| Compound | Space group | observed | Functional | Remark | Total magnetic moment per atom [μB per atom] |
|---|---|---|---|---|---|
| skutterudite Ru$_{4}$CeP$_{12}$ | - | - | B3LYP | in its own antiferromagnetic order | 0.00 |
| full-Heusler MnRu$_{2}$Ge | - | - | r2SCAN0 | in its own antiferromagnetic order | 0.00 |
| Ru2VSi | Fm-3m | - | BEEF-vdW | in its own antiferromagnetic order | 0.00 |
| dhcp La | - | - | PBE0 | - | 0.00 |
| L12 Pt$_{3}$Cr | Pm$\bar{3}$m | net moment 0.63 μB/atom (from the magnetisation, on an annealed alloy) | B3LYP | in its own antiferromagnetic order | 0.00 |
| V$_{5}$Ge$_{3}$ | I4/mcm | - | MS2 | in its own antiferromagnetic order | 0.00 |
| CdGdCsSe$_{3}$ | Cmcm | - | B3LYP | in its own antiferromagnetic order | 0.00 |
| Ir$_{2}$EuSi$_{2}$ | I4/mmm | - | r2SCAN+rVV10 | in its own antiferromagnetic order | 0.00 |
| Eu3S4 | I-43d | - | BEEF-vdW | - | 2.71 |
| MnSiO$_{3}$ clinopyroxene | - | - | BLYP | in its own antiferromagnetic order | 0.00 |
| FeCuS$_{2}$ | I$\bar{4}$2d | - | AM05 | in its own antiferromagnetic order | 0.00 |
| C15 V$_{2}$Ta | - | - | DFT (PBEsol) | - | 0.00 |
| MoF$_{5}$ | C2/m | - | PBE+D3 | D3 may have made this false | 0.00 |
| La3Si2 | P4/mbm | - | r2SCAN meta-GGA | - | 0.13 |
| A15 V$_{3}$Ge | - | - | rVV10 | - | 0.00 |
| layered perovskite RuSr$_{2}$O$_{4}$ | I4/mmm | - | rev-vdW-DF2 | - | 0.00 |
| spinel V$_{2}$CuS$_{4}$ | - | - | optB86b-vdW | in its own antiferromagnetic order | 0.00 |
| Cu2O(SO4) | C2/m | CuS0.5O2.5 (alloy, C2/m): saturation moment per atom 0.0575 μB (along b, 1.5 K, neutron diffraction) | RPBE | in its own antiferromagnetic order | 0.00 |
| NaCl-type YbP | - | - | revPBE+D3 | - | 0.00 |
| Cu$_{3}$Ba$_{2}$O$_{4}$Cl$_{2}$ | I4/mmm | - | r2SCANh | - | 0.09 |
| Ni2SiO4 | Fd-3m | - | rVV10 | in its own antiferromagnetic order | 0.00 |
| MnGeO3 | Pbca | - | AM05 | in its own antiferromagnetic order | 0.00 |
| EuCd2P2 | P-3m1 | saturation moment per atom 1.38 μB (trigonal CaAl2Si2-type, 1.8 K, magnetometry) | r2SCAN meta-GGA | - | 1.40 |
| C40 VSi$_{2}$ | - | - | RPBE | - | 0.00 |